In2CuPd3 [P4/mmm, No. 123]
functional: hybrid DFT (HSE06)
bulk modulus: 133 GPa

wurtzite zinc telluride, +3% [0001] uniaxial strain
functional: MACE-MPA-0 (machine-learned potential)
volume: 30 Å³ per atom
observed: unstrained ZnTe (P63mc): volume = 27.59 Å³/atom (diffraction)

MoHf5 [Cmmm, No. 65], at the lattice parameters of Ta5Mo
functional: rVV10
density of states within about 0.2 eV of the Fermi level: 1.145 states/eV per atom

TlAg2BSe4 [I-4, No. 82]
functional: DFT (LDA)
lowest optical phonon at the zone centre (negative if imaginary): 21.67 cm⁻¹

CdMg2Se3 [Cc, No. 9]
functional: DD-PBE0
computed band gap: 3.2 eV

CrSbF6 [R-3, No. 148]
functional: DFT (r2SCAN)
formation energy: -2.7 eV per atom

Na4KRb3S4 [I4mm, No. 107]
functional: MACE-MPA-0 (machine-learned potential)
shear modulus (Hill average): 10.55 GPa
Young's modulus (Hill average): 27.57 GPa
highest zone-centre vibration of the computed cell: 221.8 cm⁻¹
energy of mixing from KNaS and RbNaS in the P4/nmm structure: 2.326 meV/atom
Poisson's ratio (Hill average): 0.307
longitudinal speed of sound in a polycrystal: 3.855 km/s

silver(II) sulphate [P-1, No. 2], (010) plane strained biaxially by +3%, remaining dimensions unchanged
functional: DFT (r2SCAN)
lowest optical phonon at the zone centre (negative if imaginary): 59.64 cm⁻¹

cadmium monosulfide [P63mc, No. 186]
functional: HISS
computed smallest direct gap: 2.573 eV
observed: CdS (sphalerite, F-43m): band gap = 2.42 eV (298 K)

Na3AsS4 [I-43m]
functional: r2SCANh
computed band gap: 2.7 eV

AlInPAs [Pmm2, No. 25], -0.75% [001] uniaxial strain
functional: DFT (r2SCAN)
remark: without LO-TO splitting
highest zone-center phonon frequency: 412 cm⁻¹

SnHgCu2Se2Te2 [Fmm2, No. 42], -1% [010] uniaxial strain
functional: DFT (r2SCAN)
volume: 27 Å³ per atom

Zr2CoSi2 [C2/m], +1.6% uniaxial strain along [010]
functional: HISS
computed band gap: 0.0 eV

VSe2 [R3m], at 1 GPa
functional: HSE06+D3(BJ)
largest spin moment on one atom: 1.154 μB

K3NaTe4O10 [Pm]
functional: DFT-PBEsol
remark: doubtful
hole mass (harmonic mean over directions): 2.620 m_e

vanadium metal [Pm-3n, No. 223]
functional: r2SCAN+rVV10
volume: 13 Å³ per atom
observed: V (Im-3m): volume = 13.83 Å³/atom (diffraction)

ZrTaNb [I4mm]
functional: AM05
density of states within about 0.2 eV of the Fermi level: 1.419 states/eV per atom
mean Fermi velocity: 3.508 10⁵ m/s

Ge4P5N3 [R3]
functional: DFT (LDA)
remark: doubtful: the cell and its end members may not have kept one structure
energy of mixing from GeN2 and GeP2 in the Pa-3 structure: 152.6 meV/atom

AlGaSb2 [P2/m, No. 10]
functional: DFT (r2SCAN)
lowest optical phonon at the zone centre (negative if imaginary): 39.87 cm⁻¹
mean lattice thermal conductivity at 300 K: 21.01 W/(m K)
mean lattice thermal conductivity at 300 K with a single isotope of each element: 21.37 W/(m K)

half-Heusler CoMnTe, +1.5% [111] uniaxial strain
functional: PET-OMat-S (machine-learned potential)
remark: without LO-TO splitting
highest zone-center phonon frequency: 229 cm⁻¹

Ga2InAlN2As2 [Pm, No. 6]
functional: PET-OMat-S (machine-learned potential)
longitudinal speed of sound in a polycrystal: 5.410 km/s
transverse speed of sound in a polycrystal: 3.029 km/s
elastic Debye temperature: 383.8 K

NbCoGa2 [P4/mmm], -3% uniaxial strain along [100], other dimensions held
functional: DFT (r2SCAN)
lowest optical phonon at the zone centre (negative if imaginary): 124.2 cm⁻¹

Cd3Mg2Se5 [I-4m2, No. 119]
functional: PET-OMAD-S (machine-learned potential)
elastic constant C44: 19.92 GPa
Poisson's ratio (Hill average): 0.375
longitudinal speed of sound in a polycrystal: 3.763 km/s
transverse speed of sound in a polycrystal: 1.685 km/s
elastic Debye temperature: 187.9 K

Sc2O [P-3m1]
functional: DFT (r2SCAN)
formation energy: -2.1 eV per atom

In2CdGeO6 [R3, No. 146]
functional: RPA@r2SCAN
formation energy: -1.7 eV per atom

SnMg2Te2Se2 [P2, No. 3], pressurized to 6 GPa
functional: hybrid DFT (HSE06)
computed band gap: 0.7 eV

GaAl7Sr2S14 [P1, No. 1]
functional: r2SCAN+rVV10
volume: 24 Å³ per atom

AgY2Mg [P4/mmm, No. 123]
functional: DFT-PBEsol
bulk modulus: 55 GPa

LaAg2Al2 [I4/mmm], +1.5% biaxial strain in the (110) plane, other dimensions held
functional: DFT (LDA)
density of states within about 0.2 eV of the Fermi level: 0.660 states/eV per atom
energy relative to the unstrained cell: 5.508 meV/atom
mean in-plane stress, positive in tension: 2.802 GPa

Fe2Sr2OS2Cl2 [I4/mmm, No. 139], [001] axis strained by +2%, remaining dimensions unchanged
functional: MACE-MPA-0 (machine-learned potential)
energy relative to the unstrained cell: 2.366 meV/atom
uniaxial stress, positive in tension: 1.827 GPa

ZrS3 [P21/m], +1% uniaxial strain along [100]
functional: PET-OMat-S+D3(BJ) (machine-learned potential)
lowest optical phonon at the zone centre (negative if imaginary): 74.33 cm⁻¹

Ca2OPo [P4/nmm, No. 129]
functional: DFT (LDA)
formation energy: -2.5 eV per atom